Compound & Space group & Functional & Remark & Result & measured \\
\hline
chalcopyrite copper gallium diselenide & - & LAK & - & C33 91.3 GPa; C44 46.4 GPa; C66 46.2 GPa & - \\
orthorhombic silicon diselenide & - & vdW-DF-cx & - & cell volume per atom 27.3 Å3/atom & volume = 28.25 Å³/atom (diffraction) \\
1T-titanium ditelluride & P-3m1, No. 164 & revTPSS & - & magnetic moment 0.00 Bohr magnetons per atom & - \\
cristobalite-type BPO4 & I-4 & r2SCAN & of the electrons alone, at long wavelengths & Δn 0.00666 & size of the birefringence = 0.0056 (at 589 nm) \\
D022 niobium trialuminide & - & PBE & - & E_form -0.43 eV atom⁻¹ & - \\
ScPd & Pm-3m & r2SCAN+D3 & - & cell volume per atom 17.5 Å3/atom & volume = 17.69 Å³/atom (diffraction) \\
cubic europium titanate & - & vdW-DF3-opt2 & in its own antiferromagnetic order & magnetic moment 0.00 Bohr magnetons per atom & EuTiO3 (I4/mcm): saturation moment per atom = 1.386 μB (powder, in a saturating field, 1.3 K, saturation magnetisation above 1.4 T) \\
cubic BaZrO3 & Pm-3m & r2SCAN+D4 & - & polycrystalline shear modulus G 102 GPa; polycrystalline Young's modulus E 253 GPa; Poisson's ratio (polycrystalline average) 0.244; C11 324 GPa; C12 85.7 GPa; C13 85.7 GPa & shear modulus = 103 GPa (cubic perovskite), Young's modulus = 240.5 GPa (polycrystal, 96% dense, 298 K), Poisson's ratio = 0.31 \\
cubic thallium(III) oxide & - & vdW-DF-cx & - & a-axis length 10.635 Å & a = 10.534 Å (diffraction) \\
gamma-bismuth tungstate & - & r2SCAN+rVV10 & - & cell volume per atom 13.4 Å3/atom & volume = 13.55 Å³/atom (diffraction) \\
smithsonite (zinc carbonate) & - & r2SCAN+rVV10 & - & a-axis length 4.640 Å; lattice parameter c 14.845 Å & a = 4.646, c = 15.002 Å (single crystal, single-crystal X-ray diffraction) \\
orthorhombic beryllium silicon nitride & - & AM05 & - & cell volume per atom 8.3 Å3/atom & volume = 8.36 Å³/atom (diffraction) \\